ordered Ge$_{0.625}$Si$_{0.375}$ in P3m1, trigonal (uniaxial [11-20] strain of +0.5%) was studied in DFT-PBE, where its E$_{strain}$ equals 0.223 meV per atom and its σ (uniaxial, tension positive) equals 0.670 GPa.

Within PET-MAD-S 1.6 (machine-learned potential), ordered GaAs$_{0.5}$Sb$_{0.5}$ in P3m1, trigonal (remark: without LO-TO splitting) is found to have a highest Γ-point phonon frequency of 253 cm-1.

ZrCrSi in Pnma, orthorhombic was studied in DFT-PBE, where its average volume per atom equals 16 Å³/atom.

BaCu$_{2}$O$_{2}$ in I4$_{1}$/amd, tetragonal (-1.5% isotropic strain within the (100) plane) was studied in DFT-r2SCAN, where its lattice parameter c equals 9.908 angstrom, its density equals 6.058 g/cm^3, its average nearest-neighbor distance equals 1.973 angstrom, its shortest bond length from Ba to its first coordination sphere equals 2.562 angstrom, its maximum distance from Ba to its first-shell neighbors equals 2.909 angstrom and its (100) out-of-plane strain equals 1.553 %. As measured, unstrained BaCu2O2 (I41/amd) has a = 5.722, c = 10.064 Å (diffraction).